DFT results

We ran PBEsol on the barium indium bismuth oxide Ba<sub>2</sub>InBiO<sub>6</sub> (R-3) and found that its calculated electronic band gap is 0.52 eV.
When BaGeTeO<sub>6</sub> (P-6c2) is calculated with SevenNet-l3i5 (machine-learned potential), the Hill-averaged shear modulus G<sub>H</sub> is 41.71 GPa, the polycrystalline Young's modulus (Hill) is 108.4 GPa, the single-crystal elastic constant C11 is 195.8 GPa, the single-crystal elastic constant C12 is 93.67 GPa, the single-crystal elastic constant C13 is 42.22 GPa and the single-crystal elastic constant C33 is 113.4 GPa.
When the ytterbium silver platinum antimonide Yb<sub>4</sub>Ag<sub>3</sub>PtSb<sub>4</sub> (P-43m) is calculated with PBEsol (remark: doubtful), the near-Fermi-level density of states (DOS, window half-width ≈ 0.4 eV) is 5.530 states/eV per atom.
We ran TPSS on the cesium potassium zinc arsenide Cs<sub>2</sub>K<sub>2</sub>ZnAs<sub>2</sub> (R-3m) (in the Cs<sub>2</sub>K<sub>2</sub>ZnSb<sub>2</sub> lattice) and found that its calculated electronic band gap is 0.59 eV.
We ran PBEsol on HfTi<sub>3</sub>Mo<sub>2</sub>Pt<sub>2</sub> intermetallic (I4mm) ((110) in-plane biaxial strain of +1.2%) and found that its near-Fermi-level density of states (DOS, window half-width ≈ 0.2 eV) is 0.649 states/eV per atom, its strain energy E<sub>s</sub> is 3.603 meV atom⁻¹ and its mean in-plane stress σ<sub>∥</sub> (positive = tensile) is 3.077 GPa.
We ran r2SCAN+D3(BJ) on 3R-MoSe<sub>2</sub> and found that its volume per atom is 20.5 Å3/atom.
We ran r2SCAN on Cd<sub>4</sub>Zn<sub>3</sub>S<sub>5</sub>Te<sub>2</sub> (R3m) (under 3 GPa pressure) and found that its cell length a is 4.043 Å, its c is 71.51 Å, its calculated density is 5.223 g/cm^3, its average nearest-neighbor distance ⟨d<sub>NN</sub>⟩ is 2.448 Å, its shortest Zn–neighbor distance in the first coordination shell is 2.307 Å and its distance from Zn to its farthest first-shell neighbor is 2.590 Å.
When alpha-PbO<sub>2</sub> is calculated with LDA, the volume per atom is 13.3 Å3/atom. Experiment gives it a volume of 13.49 Å³/atom (diffraction).
When ScSbO<sub>4</sub> (Cmmm) is calculated with HSEsol, the calculated minimum direct band gap is 3.268 eV.
When ordered PbGe<sub>0.5</sub>Sn<sub>0.5</sub> (Pmm2) is calculated with HSE06, the E<sub>f</sub> is 0.21 eV/atom.
We ran PBEsol on wurtzite SiC (shear strain of +4.5% between the [11-20] and [1-100] directions) (remark: without LO-TO splitting) and found that its top zone-centre optical mode is 827 1/cm. When unstrained SiC (3-layer polytype, F-43m) is measured, the highest zone-centre phonon is 795 cm⁻¹ (Raman).
We ran r2SCAN+rVV10 on Hf<sub>2</sub>VSe<sub>4</sub>Te<sub>2</sub> (P3m1) and found that its total magnetic moment per atom is 0.14 Bohr magnetons per atom.